{"formula": "WMoSe2Te2", "sg": "P3m1", "case": "-1% biaxial strain in the (0001) plane", "xc": "MS2", "calculated band gap [eV]": 0.66}
{"formula": "TaNb2P3", "sg": "#43", "case": "under +1.5% shear between [010] and [001]", "xc": "LAK", "calculated band gap [eV]": 0.00}
{"formula": "AlNbO4", "sg": "P-4m2", "xc": "LAK", "remark": "without LO-TO splitting", "highest-frequency Γ mode without LO–TO splitting [1/cm]": 728}
{"formula": "tetragonal lead(II) titanate", "xc": "DFT (LDA)", "calculated minimum direct band gap [eV]": 2.163}
{"formula": "SrCo2O3", "sg": "#65", "case": "under biaxial strain of +0.8% in the (010) plane", "xc": "DFT-PBE", "d_max from Co to its first coordination shell [Å]": 1.935, "strain perpendicular to the (010) plane [%]": -0.507}
{"formula": "AgAlOSe", "sg": "#25", "case": "under 1.5 GPa", "xc": "PBE+D3(BJ)", "d_max from Ag to its first coordination shell [Å]": 2.902, "volumetric change [%]": -11.42}
{"formula": "Li2SrTa2Se7", "sg": "#139", "xc": "PET-MAD-S 1.6 (machine-learned potential)", "remark": "without LO-TO splitting", "highest-frequency Γ mode without LO–TO splitting [1/cm]": 362}
{"formula": "Pt2CuIn", "sg": "#123", "case": "uniaxially strained by +2% along [100]", "xc": "PW91", "remark": "doubtful", "mean Fermi velocity ⟨v_F⟩ [10⁵ m/s]": 5.646}
{"formula": "Ni2In-type MnCoGe", "case": "under biaxial strain of +0.8% in the (0001) plane", "xc": "DFT-PBE", "DOS near E_F (about ±0.2 eV) [states/eV per atom]": 0.758, "spin polarization P close to the Fermi level [%]": -8.55, "max. atomic spin moment m_s [Bohr magnetons]": 2.741, "E(ε) − E(0) [meV/atom]": 1.904, "mean in-plane stress σ_∥ (positive = tensile) [GPa]": 3.175, "experimental value": "MnCoGe (hexagonal Ni2In-type, P63/mmc): ordered moment 2.4 μB (for Mn, NMR)"}
{"formula": "Sr2TiGeO6", "sg": "#225", "case": "keeping the Sr2HfGeO6 lattice", "xc": "DFT-PBE", "average nearest-neighbour interatomic distance [Å]": 2.148, "average Ti-site bond length (6 nearest neighbors) [Å]": 2.021}
{"formula": "PdFe3", "sg": "#12", "xc": "MACE-MPA-0 (machine-learned potential)", "remark": "not the ground state", "heat of formation [eV/atom]": 0.10}
{"formula": "Hf5V4Fe11", "sg": "#87", "xc": "DFT-PBE", "cell length a [Å]": 9.527, "c lattice constant [Å]": 6.020}
{"formula": "cobalt monotelluride (CoTe)", "sg": "#194", "xc": "DFT-PBEsol", "cell volume per atom [Å³ per atom]": 16.7}
{"formula": "Hf2V2CN3", "sg": "C2/m", "case": "+2% biaxial strain in the (100) plane", "xc": "DFT-r2SCAN", "DOS near E_F (about ±0.2 eV) [states/eV per atom]": 0.536, "E(ε) − E(0) [meV/atom]": 13.80, "mean in-plane stress σ_∥ (positive = tensile) [GPa]": 10.25}
{"formula": "Ni2GeSi", "sg": "#31", "case": "uniaxially strained by -1% along [100]", "xc": "DFT-PBE", "cell volume per atom [Å³ per atom]": 13.0}
{"formula": "C14 Laves phase NbFe2", "sg": "#194", "case": "under biaxial strain of -4.5% in the (0001) plane", "xc": "DFT-PBEsol", "remark": "doubtful", "net magnetization [μB/atom]": 0.20}
{"formula": "beta-Ge3N4", "sg": "P63/m", "xc": "DFT-PBE", "cell volume per atom [Å³ per atom]": 12.9}
{"formula": "MoFeGa2Ge2", "sg": "#115", "case": "uniaxially strained by +0.8% along [100]", "xc": "DFT (LDA)", "DOS near E_F (about ±0.2 eV) [states/eV per atom]": 0.791, "spin polarization P close to the Fermi level [%]": -13.13, "max. atomic spin moment m_s [Bohr magnetons]": 1.448, "E(ε) − E(0) [meV/atom]": 0.238, "uniaxial stress σ (positive in tension) [GPa]": 0.642}
{"formula": "CsKI2", "sg": "R-3m", "case": "at 2 GPa", "xc": "DFT-PBE", "calculated band gap [eV]": 4.14}
{"formula": "Ga7AlP3As5", "sg": "Cm", "xc": "DFT-PBEsol", "conduction-band effective mass [m₀]": 0.08}
{"formula": "Ca6MgTl", "sg": "R-3m", "case": "-1.5% biaxial strain in the (0001) plane", "xc": "DFT-r2SCAN", "strain perpendicular to the (0001) plane [%]": 0.434}
{"formula": "SnWO5", "sg": "#6", "case": "under biaxial strain of +1% in the (001) plane", "xc": "DFT-PBE", "calculated minimum direct band gap [eV]": 0.741}
{"formula": "Zr5SiN8", "sg": "#82", "xc": "PET-OMat-S (machine-learned potential)", "remark": "without LO-TO splitting", "highest-frequency Γ mode without LO–TO splitting [1/cm]": 774}
{"formula": "Si3C", "sg": "#115", "xc": "GFN1-xTB (tight binding)", "lowest Γ-point phonon frequency excluding acoustic modes (imaginary reported as negative) [1/cm]": 180.9}